DFT results

Crystal; Space group; Method; Volume [A^3/atom]; experiment
Mn2Co; #139; r2SCAN; 12.6; -
Ag2PbSiS4; #121; r2SCAN; 21.8; -
pentaborane(9); #107; r2SCAN+rVV10; 9.1; volume = 9.85 Å³/atom (diffraction)
W2TeSeI2; #44; r2SCAN; 26.1; -
LuCuS2; #156; r2SCANh; 19.5; LuCuS2 (Pnma): volume = 20.06 Å³/atom (diffraction)
manganese selenide; #205; r2SCAN; 22.8; MnSe (P63mc): volume = 24.70 Å³/atom (diffraction)
C14 Laves phase ZrTc2; -; r2SCAN; 17.0; volume = 17.01 Å³/atom (diffraction)
La3RhAu5; #189; r2SCAN; 24.0; -
MnFe4F15; #5; r2SCAN+U; 12.6; -
Cs2Zn3Se4; Ibam; PBE; 30.0; -
MnTi3S6; #148; r2SCAN+rVV10; 17.9; -
YbHfRe4; #164; r2SCAN; 17.6; -
PbFeBr4; #12; r2SCAN+U+rVV10; 30.5; -
MgNi11H6; #164; PBE; 8.2; -
Sr3Ni2O6; R-3c; r2SCAN+U; 12.7; -
Cu2ZnTiS4; #82; r2SCANh; 18.9; -